AuBe5-type ZrNi<sub>5</sub> by DFT-PBE → largest spin moment on one atom 0.279 μB
rubidium hexachloroplumbate (Rb<sub>2</sub>PbCl<sub>6</sub>) in Fm-3m, no. 225, neutral rubidium monovacancy, 36-atom cell by DFT-PBEsol → largest spin moment on one atom 0.033 μB
LaGdPt<sub>2</sub>Bi<sub>2</sub> in P-4m2, no. 115 by DFT-PBEsol → largest spin moment on one atom 7.097 μB
cobalt metastannate (CoSnO<sub>3</sub>) in R-3, no. 148 by DFT-r2SCAN → largest spin moment on one atom 2.625 μB
H2MnO2 in C2/m by rSCAN → largest spin moment on one atom 4.555 μB; vs expt.: H2MnO2 (P-3m1): ordered moment = 4.95 μB (for Mn, at a low temperature)
CrBr3 in R-3, sheet, 1 layer by DFT (LDA) → largest spin moment on one atom 2.775 μB
Eu<sub>2</sub>HgCd in I4/mmm, no. 139 by SCAN → largest spin moment on one atom 6.642 μB
SrNiO<sub>2</sub> in Cmcm, no. 63, (001) slab, 3.7 Å film by r2SCAN+rVV10 → largest spin moment on one atom 1.425 μB
MgY<sub>2</sub>Te<sub>4</sub> in P-6m2, no. 187, neutral yttrium-on-magnesium antisite defect, 28-atom cell by DFT-PBE → largest spin moment on one atom 0.108 μB
CrZrO<sub>3</sub> in Pnma, no. 62 by PBE+U (remark: not the ground state) → largest spin moment on one atom 3.672 μB
Co<sub>3</sub>Cl<sub>5</sub>Br in Cm, no. 8 by rev-vdW-DF2 → largest spin moment on one atom 2.478 μB
wurtzite AlSb in P63mc, Ge substituting for Al, 5.56% Ge by HSEsol → largest spin moment on one atom 0.115 μB
half-Heusler CePdBi by DFT-PBE → largest spin moment on one atom 0.909 μB
MnFe3F8 in Cmmm by PBEsol+U (remark: not the ground state) → largest spin moment on one atom 4.706 μB
NiSnO<sub>2</sub>Cl<sub>2</sub> in Pmm2, no. 25, atomically thin sheet, 1 layer by rev-vdW-DF2 → largest spin moment on one atom 1.502 μB
CuC<sub>2</sub>N<sub>2</sub>S<sub>2</sub> in P-1, no. 2, atomically thin sheet, 2 layers by PBE+D3(BJ) (remark: not the ground state; doubtful) → largest spin moment on one atom 0.434 μB
CrGaO3 in R3c by DFT (LDA) → largest spin moment on one atom 3.025 μB
Ba<sub>2</sub>PbTiO<sub>6</sub> in Cm, no. 8, neutral barium monovacancy, 30-atom cell by DFT-PBE → largest spin moment on one atom 0.158 μB
Al<sub>4</sub>Se<sub>3</sub>S in P3m1, no. 156, cadmium-on-aluminum substitution (site 3 of 4), 1 in 16 by SCAN → largest spin moment on one atom 0.067 μB
gallium telluride (GaTe), neutral gallium-on-tellurium antisite defect in a sheet, 36-atom cell by DFT-PBEsol → largest spin moment on one atom 0.107 μB
gallium phosphide (GaP) in P3m1, no. 156, ruthenium-on-gallium substitution, 1 in 18 by PBE0 → largest spin moment on one atom 0.477 μB
schafarzikite-type zinc antimonite, tin-on-antimony substitution, 1 in 8 by DFT-PBEsol → largest spin moment on one atom 0.276 μB
rhombohedral bismuth ferrite by DFT-PBE → largest spin moment on one atom 3.703 μB; vs expt.: ordered moment = 3.9 μB (for Fe, give or take 0.2, including the spin that spreads onto neighbouring oxygen, at 5 K, by inelastic neutron scattering, on a single crystal)
TiTa2NbO8 in Imm2, (010) surface, 10.3 Å film by DFT-PBEsol (remark: doubtful) → largest spin moment on one atom 0.323 μB
SnGeCr<sub>2</sub>Te<sub>6</sub>, atomically thin sheet by SCAN → largest spin moment on one atom 3.091 μB
chromium silicon telluride (CrSiTe<sub>3</sub>) in R-3, no. 148 by DFT-HSE06 → largest spin moment on one atom 3.428 μB; vs expt.: ordered moment = 2.8 μB (rhombohedral van der Waals layered, single crystal, for Cr, 2 K, isothermal magnetization)
Ga4Al4P5As3 in P1, neutral Ga vacancy (site 1 of 4), 32-atom cell by r2SCAN+D3(BJ) → largest spin moment on one atom 0.203 μB
PVO4 in I-4, (100) surface, 7.9 Å film by WC → largest spin moment on one atom 1.925 μB
zinc-blende gallium arsenide in F-43m, no. 216, neutral native arsenic interstitial, 32-atom cell by DFT-PBEsol → largest spin moment on one atom 0.104 μB
cubic manganese hexafluorozirconate by DFT-r2SCAN → largest spin moment on one atom 4.634 μB
Sc<sub>9</sub>Al<sub>6</sub>CN<sub>14</sub> in C2/m, no. 12 by mBJ → largest spin moment on one atom 0.377 μB
BiInSe3, neutral In vacancy in a sheet, 20-atom cell by DFT-PBE → largest spin moment on one atom 0.236 μB